Calculated properties

DFT-PBEsol run on AuSnBi [P3m1, No. 156] finished: V/N = 26 A^3/atom
PET-MAD-S 1.6+D3(BJ) (machine-learned potential) run on Y₄P₃Bi [Pm-3m, No. 221], at 1 GPa finished: V/N = 24 A^3/atom
DFT-r2SCAN run on SrCu₃InS₄ [Ama2, No. 40] finished: V/N = 20 A^3/atom
BEEF-vdW run on monostrontium ruthenate (SrRuO₃) [I4/mcm, No. 140], at 4.5 GPa finished: V/N = 12 A^3/atom [measured: SrRuO3 (Pnma) at ambient pressure: volume 12.08 Å³/atom (diffraction)]
DFT-r2SCAN run on BaSrTl₂I₆ [R3, No. 146], +1.5% uniaxial strain along [0001] finished: V/N = 50 A^3/atom
DFT-PBEsol run on Ti3Sn [Cmcm], at 4 GPa finished: V/N = 17 A^3/atom
rMS-RPBEl run on TiNi6Ge [P4/mmm] finished: V/N = 11 A^3/atom
DFT-r2SCAN run on Ti₃ZrBi₂P₂ [P-6m2, No. 187], at 5 GPa finished: V/N = 19 A^3/atom
DFT-r2SCAN run on NaLaNiCuAs₂ [P-6m2, No. 187], +0.8% biaxial strain in the (0001) plane finished: V/N = 21 A^3/atom
DFT-r2SCAN run on Zr₂Nb₃CrN₆ [P3m1, No. 156], spins ferromagnetic finished: V/N = 11 A^3/atom
rev-vdW-DF2 run on W₂V₂S₅Te₃ [Pm, No. 6], -2.25% biaxial strain in the (100) plane finished: V/N = 20 A^3/atom
MACE-MPA-0+D3(BJ) (machine-learned potential) run on TlGaSSe [P6₃mc, No. 186] finished: V/N = 26 A^3/atom